First-principles data

PBEsol predicts that Cl6SnZr (R-3) (+1.6% uniaxial strain along [0001]) (remark: without LO-TO splitting) has a highest zone-center phonon of 320 cm-1. PET-OMat-S (machine-learned potential) predicts that MgLi2SbS4 (I-42m) (remark: without LO-TO splitting) has a highest zone-center phonon of 334 cm-1. PET-OMat-S (machine-learned potential) predicts that Pt5In (P-62m) (+0.8% biaxial strain in the (0001) plane) (remark: without LO-TO splitting) has a highest zone-center phonon of 177 cm-1. PBEsol gives F6PbSr (R-3) (remark: without LO-TO splitting) a highest zone-center phonon of 502 cm-1. HSE06 gives Rb2AcBiS4 (P2/m) (at 4 GPa) (remark: without LO-TO splitting) a highest zone-center phonon of 277 cm-1. HSE06+D3 gives CO2 (R-3m) (at 6 GPa) (remark: without LO-TO splitting) a highest zone-center phonon of 2415 cm-1. Measurements on CO2 (alpha-CO2 (cubic), Pa-3) find a highest zone-centre phonon of 2344 cm⁻¹ (film, 65 K, infrared transmission spectroscopy). r2SCAN predicts that B2CdO6Pb (R-3) (remark: without LO-TO splitting) has a highest zone-center phonon of 1223 cm-1. r2SCAN gives Cs2S4SrZn2 (C2/m) (remark: without LO-TO splitting) a highest zone-center phonon of 318 cm-1. r2SCAN gives BiF6KNaRb (F-43m) (on the lattice of KRbNaInF6) (remark: without LO-TO splitting) a highest zone-center phonon of 560 cm-1. r2SCAN predicts that WN (Pm-3m) (remark: without LO-TO splitting) has a highest zone-center phonon of 600 cm-1. BLYP gives BaN2Zr (P4/nmm) (at 4 GPa) (remark: without LO-TO splitting) a highest zone-center phonon of 696 cm-1. SevenNet-0+D3(BJ) (machine-learned potential) predicts that F6NO2Ru (Cmmm) (at 4.5 GPa) (remark: without LO-TO splitting) has a highest zone-center phonon of 2524 cm-1.